Calculated properties

Within r2SCAN, Li2PbGeS4 [I-42m] is found to have a cell length a of 6.529 angstrom. In the lab, it shows a = 6.522, c = 7.76 Å.